cubic lead hafnate in Pm-3m, started as Pmmm by HSEsol → computed band gap 3.44 eV [lab value: PbHfO3 (perovskite, Pbam): band gap = 3.4 eV (optical measurement)]
C8Hf5Nb3 in P4mm by SevenNet-l3i5 (machine-learned potential) → compression modulus 260 GPa
double perovskite Ba2NiMoO6 in Fm-3m by PBE (remark: not the ground state) → maximum atom-resolved spin moment 1.581 Bohr magnetons [lab value: ordered moment = 2.04 μB (for Ni, by neutron diffraction, on a powder)]
beta-silicon carbide by r²SCAN → formation energy per atom -0.36 eV/atom [lab value: formation enthalpy = -65.3 kJ/mol, or -0.338 eV/atom (β, cubic, 298 K)]
AlCdInO4 in R3m, at 15 GPa by PBE → volume strain εV -8.178 %
lithium thioindate in P3m1 by PBE → formation energy per atom -0.87 eV/atom
rhodium in Fm-3m by PBEsol → volume per atom 13.4 Å³/atom [lab value: volume = 13.75 Å³/atom (diffraction)]
HSeY in P-6m2, +1.5% biaxial strain in the (0001) plane, other dimensions held by LDA → me* 0.27 mₑ
HfNbSe4 in P2/m, at 3 GPa by r2SCAN+D3(BJ) → mean density of states in a window of roughly ±0.2 eV centred on EF 0.388 states/eV per atom
cuprite cuprous oxide by GW (G₀W₀@PBEsol) → computed band gap 1.27 eV [lab value: band gap = 2.2 eV (direct)]
wurtzite ZnS in P63mc by PBE → volume per atom 20.2 Å³/atom [lab value: volume = 19.81 Å³/atom (diffraction)]
cubic niobium carbide by PBEsol → elastic stiffness constant C44 170.7 GPa, Voigt-Reuss-Hill Poisson ratio ν_VRH 0.228, polycrystalline longitudinal elastic wave velocity vl 8.755 km/s, aggregate shear-wave velocity VS 5.195 km/s, elastic Debye temperature θD 770.1 K [lab value: C44 = 150 GPa (rock salt, single crystal), Poisson's ratio = 0.22 (298 K), Debye temperature = 637 K (NaCl type, 298 K, diffraction, X-ray Debye-Waller factors)]
FeSi-type RuSi in P213, at 6 GPa by PBEsol → lowest zone-center optical phonon frequency (negative if imaginary) 168.3 cm⁻¹
hcp palladium by PBE → lattice parameter a 2.765 Å, c 4.642 Å, ρ 11.50 g/cm^3, mean NN distance 2.765 Å, shortest Pd nearest-neighbor distance 2.765 Å [lab value: Pd (Fm-3m): density = 11.995 g/cm³ (293 K, X-ray)]
Li2MnCoP2 in P-4m2, -0.5% biaxial strain in the (001) plane by PBEsol → lowest zone-center optical phonon frequency (negative if imaginary) 232.9 cm⁻¹
CaCuFe4O8 in R3m by PET-OMat-S (machine-learned potential) → elastic stiffness constant C44 49.28 GPa, Voigt-Reuss-Hill Poisson ratio ν_VRH 0.313, polycrystalline longitudinal elastic wave velocity vl 6.746 km/s, aggregate shear-wave velocity VS 3.521 km/s, elastic Debye temperature θD 517.1 K
Al2NbRu4Ti in R-3m, -1% biaxial strain in the (0001) plane by r²SCAN → mean density of states in a window of roughly ±0.2 eV centred on EF 0.526 states/eV per atom, strain energy 3.538 meV atom⁻¹, mean in-plane stress σ∥ (positive = tensile) -4.151 GPa
BaHfO2 in R3m by PBEsol → mean Fermi velocity ⟨vF⟩ 2.044 10⁵ m/s
niobium dioxide in I41/amd by r²SCAN → lattice parameter a 4.013 Å, c 8.805 Å, ρ 5.852 g/cm^3, mean NN distance 2.007 Å, shortest O–X distance (X in the first shell) 2.007 Å, maximum distance from O to its first-shell neighbors 2.152 Å [lab value: NbO2 (tetragonal, I41/a): density = 5.9 g/cm³ (theoretical density)]
Ti2Nb3VN6 in Cm, -2% biaxial strain in the (001) plane by r²SCAN → mean density of states in a window of roughly ±0.4 eV centred on EF 0.424 states/eV per atom
NiRu in P4/mmm by revPBE → mean density of states in a window of roughly ±0.2 eV centred on EF 1.432 states/eV per atom, mean Fermi velocity ⟨vF⟩ 3.638 10⁵ m/s
MoFeGe in P-62m by r²SCAN (remark: not the ground state) → magnetic moment 0.91 Bohr magnetons per atom
GeSiW in P3212 by PBEsol → compression modulus 211 GPa
Heusler MnRu2Si in Fm-3m by r²SCAN → magnetic moment 0.77 Bohr magnetons per atom